Within DFT (PBEsol), Cr₇Mo (I4/mmm, tetragonal) (biaxial ε∥ = -2%, (001) plane) is found to have a volume of 11.4 Å³ per atom. AuZn (R-3m, rhombohedral) (1/1 superlattice) was studied in r2SCAN meta-GGA, where its volume equals 15.9 Å³ per atom. Experimentally, AuZn (Pm-3m) has a volume of 16.23 Å³/atom (diffraction). Within HSE06 hybrid DFT, PdBa₂Ge (R3m, rhombohedral) is found to have a volume of 40.2 Å³ per atom. SnAgMg (P6₃/mmc, hexagonal) was studied in r2SCAN+SOC, where its volume equals 21.3 Å³ per atom. MoVTi₂N₂ (Imm2, orthorhombic) was studied in HSE06 hybrid DFT, where its volume equals 11.7 Å³ per atom. Within SCAN+rVV10, Cu₃Ru (Pm-3m, cubic) is found to have a volume of 11.9 Å³ per atom. Bi₃Cd₂Ca₂K₄Sb (Fmm2, orthorhombic) was studied in DFT (PBEsol), where its volume equals 34.9 Å³ per atom. Within DFT (PBEsol), Al₂Ga₃N₄P (R3m, rhombohedral) (biaxial ε∥ = +1%, (10-10) plane) is found to have a volume of 12.6 Å³ per atom.